At the r2SCAN+rVV10 level, Li substituting for V (site 1 of 3) in V5S8 (C2/m) (1 in 10) shows a total spin moment ms of the cell of 14 Bohr magnetons and a largest local spin magnetic moment μ_spin of 1.907 Bohr magnetons.

In the lab, MnB4 (C2/m) shows a volume of 7.33 Å³/atom (diffraction). According to SevenNet-0 (machine-learned potential), MnB4 (Pnnm) has a cell volume per atom of 7.2 Å^3/atom.

At the optPBE-vdW level, a neutral missing I atom (VI) (site 1 of 3) in ordered Na₀.₈Li₀.₂I (#71) (50-atom host supercell) shows a total spin moment ms of the cell of 1.002 Bohr magnetons and a largest local spin magnetic moment μ_spin of 0.013 Bohr magnetons.

According to DFT (PBEsol), Fe₁₆IrAu (#12) has a cell volume per atom of 11.6 Å^3/atom.

At the DFT (r2SCAN) level, a Co atom occupying a Ni lattice site (CoNi) in Ni₆CuIn₅ (#187) (on 1 of 18 sublattice sites) shows a D(E) averaged from about 0.4 eV below to about 0.4 eV above EF of 0.595 states/eV per atom.

At the hybrid DFT (HSE06) level, a Ta atom occupying a Nb lattice site (TaNb) in K₃ZrNb₂O₉ (#164) (on 1 of 6 sublattice sites) shows a D(E) averaged from about 0.4 eV below to about 0.4 eV above EF of 0.337 states/eV per atom.

According to DFT (r2SCAN), the (010) facet of CoPd₃Ni₃ (#44) (8.9 Å slab) has a work function of 4.78 eV.

According to DFT (PBEsol), a Sn atom occupying an Al lattice site (SnAl) in ScAgZnAl (#216) (on 1 of 8 sublattice sites) has a D(E) averaged from about 0.4 eV below to about 0.4 eV above EF of 0.342 states/eV per atom.

At the DFT (PBEsol) level, the (101) facet of Ru₄AuAl₅ (#123) (8.9 Å slab) shows a work function of 3.99 eV.

According to r2SCAN+D4, the (010) surface of InAl2P3 (Cc) (17.8 Å film) has an E_surf of 1.00 J/m2.

According to DFT (r2SCAN), the (001) surface of Sc6MnGa5 (Immm) (20.8 Å film) has an E_surf of 1.31 J/m2.

At the hybrid DFT (HSE06) level, the (112̄0) facet of MgSc₄C₂S (#187) (5.0 Å slab) (remark: doubtful: it includes the strain energy of another functional's geometry) shows an E_surf of 1.64 J/m2.